Simulation summary

formula; symmetry; system; method; result; measured
rutile NiF2; P42/mnm; +1.6% biaxial strain in the (001) plane, other dimensions held; GGA-PBE; "harmonic mean of the directional hole effective masses 6.071 m_0; maximum atom-resolved spin moment 1.647 Bohr magnetons"; unstrained NiF2 (rutile with small orthorhombic distortion below TN, P42/mnm): ordered moment = 1.96 μB (single crystal, for Ni, 10 K, high-energy nonresonant magnetic x-ray diffraction)
SrSnTi₂O₆; P4/mmm; -; SCAN; calculated band gap 1.90 eV; -
Ba₃Sn₂As₄; P2₁/c; -; GGA-PBEsol; m_e* 0.54 m_0; -
HfZr2NbO8; Pmm2; -1.5% uniaxial strain along [100]; PET-MAD-S 1.6 (machine-learned potential); volume per atom 10.9 Å³/atom; -
Zn₂AgAl; F4̄3m; -; GGA-PBE; "electronic DOS in a window of about ±0.2 eV centered on the Fermi energy 0.384 states/eV per atom; avg. Fermi velocity v_F 12.40 10⁵ m/s; direction-averaged Drude plasma frequency 9.740 eV; orientation-averaged ρλ product 6.535 10⁻¹⁶ Ω m²"; -
Pt3Ni2Ge2Si3; Cmmm; at 16 GPa; r2SCAN+rVV10; electronic DOS in a window of about ±0.2 eV centered on the Fermi energy 0.356 states/eV per atom; -
3R-MoS₂; -; +2.4% uniaxial strain along [11-20], other dimensions held; GW (G₀W₀@PBE); calculated smallest direct gap 2.152 eV; -
hexagonal Mg₂Ni; P6₂22; -; DFT-LDA; volume per atom 16.0 Å³/atom; volume = 17.17 Å³/atom (diffraction)
K₂CoP₂O₇; P4̄2₁m; -; PBE+U; "unit-cell parameter a 8.047 Å; length of lattice vector c 5.711 Å"; -
In3Ga2AlN6; P3m1; +1% uniaxial strain along [0001]; GFN1-xTB (tight binding); volume per atom 15.0 Å³/atom; -
In₂SeS; P3̄m1; -4.5% biaxial strain in the (0001) plane; PBE+D3(BJ); volume per atom 26.1 Å³/atom; -
Zn3PSb; Pmm2; +2.4% biaxial strain in the (001) plane, other dimensions held; GGA-PBEsol; "electronic DOS in a window of about ±0.2 eV centered on the Fermi energy 0.189 states/eV per atom; half-trace of the in-plane stress tensor (compression negative) 3.047 GPa"; -